1. La3Pd3Ge (lanthanum palladium germanide) in Imm2, no. 44, (010) slab, 6.5 Å thick film: hybrid DFT (HSE06) mean density of states in a window of roughly ±0.2 eV centred on EF 0.472 states/eV per atom
2. LaPS in Pnma, no. 62, Ge_P, 1 out of 8: GAM (remark: doubtful: the moment doesn't fit the electron count, so bands are partly filled on this k-mesh) M_tot per cell 0.638 Bohr magnetons, maximum site-projected spin moment 0.111 Bohr magnetons
3. Ti-V-Ru compound TiV2Ru in F-43m, no. 216, neutral vanadium antisite on the ruthenium site, supercell of 32 atoms: HSEsol mean density of states in a window of roughly ±0.4 eV centred on EF 0.942 states/eV per atom
4. Hf2CuSi4 (hafnium copper silicide) in Cmcm, no. 63, (001) slab, 3.6 Å thick film: hybrid DFT (HSE06) mean density of states in a window of roughly ±0.2 eV centred on EF 0.468 states/eV per atom
5. Ta-Ni compound Ta2Ni3 in P4/nmm, no. 129, (100) slab, 6.3 Å thick film: DFT (PBEsol) surface energy σ 3.19 J m-2
6. NpNi2Ge2 (neptunium nickel germanide) in I4/mmm, no. 139, (100) slab, 8.0 Å thick film: MACE-MPA-0 (machine-learned potential) (remark: not the ground state) surface energy σ 1.43 J m-2
7. BaCaAg2Zn2 in P-3m1, (11-20) surface, 4.7 Å film: DFT (r2SCAN) surface energy σ 0.76 J m-2
8. Fe5Co3B8 in Pm, neutral Co vacancy (site 2 of 3), 32-atom cell: DFT (PBEsol) mean density of states in a window of roughly ±0.4 eV centred on EF 0.680 states/eV per atom, spin polarisation near the Fermi level -46.38 %, M_tot per cell 9.334 Bohr magnetons, maximum site-projected spin moment 1.273 Bohr magnetons
9. Mn-Fe compound MnFe4 in R-3m, no. 166, (0001) slab, 12.1 Å thick film: MEAM (force field) surface energy σ 2.45 J m-2
10. silver tetraiodomercurate(II) in P-42m, no. 111, Cd_Hg, x_Cd = 16.7%: hybrid DFT (HSE06) calculated maximum gap around the Fermi energy 2.244 eV, calculated energy of the lowest unoccupied state relative to the highest occupied state 2.244 eV; vs expt.: Ag2HgI4 (I-4): band gap = 2.45 eV (nanostructure, diffuse reflectance)
11. Ca-Mg-La compound Ca3Mg4La in P4/mmm, no. 123, neutral La_Mg (next to 4 Ca and 4 La), 32-atom supercell, referenced to the pure elements: hybrid DFT (HSE06) (remark: doubtful: it includes the strain energy of another functional's geometry) ΔEf 0.53 eV
12. La2Sb (lanthanum antimonide) in P4/nmm, no. 129, (101) slab, 8.2 Å thick film: DFT (r2SCAN) mean density of states in a window of roughly ±0.2 eV centred on EF 1.148 states/eV per atom
13. PrAgSb2 (praseodymium silver antimonide) in P4/nmm, no. 129, (101) slab, 4.0 Å thick film: DFT (PBEsol) spin polarisation near the Fermi level 82.15 %, maximum site-projected spin moment 2.248 Bohr magnetons
14. Ti6Ni2N (titanium nickel nitride) in C2/m, no. 12, (100) slab, 5.0 Å thick film: PBEsol+DMFT largest screened d-shell local moment in the paramagnetic phase 0.304 Bohr magnetons, largest unscreened (instantaneous) d-shell local moment 1.699 Bohr magnetons, m*/m_band 1.378
15. LaIrSn in P-62m, (10-10) surface, 19.3 Å film: optB86b-vdW (remark: doubtful: it includes the strain energy of another functional's geometry) surface energy σ 1.34 J m-2
16. ScNi2Ge2 (scandium nickel germanide) in I4/mmm, no. 139, (100) slab, 5.8 Å thick film: DFT (PBEsol) mean density of states in a window of roughly ±0.2 eV centred on EF 0.726 states/eV per atom